Simulation summary

- CoBaO₂ (P3₁21): hybrid DFT (HSE06) calculated smallest direct gap 2.61 eV, calculated E_g (with SOC) 2.61 eV
- SnMgN₂ (I4₁/amd): hybrid DFT (HSE06) calculated smallest direct gap 3.22 eV, calculated E_g (with SOC) 2.95 eV, ρ 6.43 g/cm^3, signed distance to the hull of all other phases (positive above) 104 meV per atom [observed: SnMgN2 (alloy, Fm-3m): band gap = 2.3 eV]
- Ba2TiS4 (P21/c), no spin: r2SCAN+rVV10 calculated smallest direct gap 2.54 eV
- RuCa₃LiO₆ (R-3c): hybrid DFT (HSE06) calculated smallest direct gap 2.85 eV
- GaYO₃ (R-3): hybrid DFT (HSE06) calculated smallest direct gap 6.06 eV, calculated E_g (with SOC) 5.74 eV
- NaY(SeO4)2 (I-4): hybrid DFT (HSE06) calculated smallest direct gap 5.78 eV
- Cu₂Lu₃CsTe₆ (P-3m1): hybrid DFT (HSE06) calculated smallest direct gap 1.21 eV, calculated E_g (with SOC) 0.11 eV
- Zn₂Na₂S₃ (C2/c): hybrid DFT (HSE06) calculated smallest direct gap 3.40 eV [observed: band gap = 3.6 eV (powder, diffuse reflectance)]
- perovskite ScTbO₃: hybrid DFT (HSE06) (remark: 4f levels left out) calculated smallest direct gap 6.34 eV [observed: ScTbO3 (Pnma): band gap = 5.61 eV (film, ellipsometry)]
- tetragonal NbLaO₄: hybrid DFT (HSE06) calculated smallest direct gap 5.93 eV, ρ 5.80 g/cm^3, signed distance to the hull of all other phases (positive above) -84 meV per atom [observed: NbLaO4 (monoclinic fergusonite, C2/c): band gap = 4.35 eV (powder, UV-vis diffuse reflectance); NbLaO4 (monoclinic, C2/c): density = 5.906 g/cm³ (powder, X-ray density, XRD unit cell)]
- ordered MgGe₀.₅Si₀.₅N₂ (Pmn2₁): hybrid DFT (HSE06) calculated smallest direct gap 3.96 eV, calculated E_g (with SOC) 3.96 eV
- SnTi₂O₆ (Pnnm): hybrid DFT (HSE06) calculated smallest direct gap 3.48 eV, calculated E_g (with SOC) 3.48 eV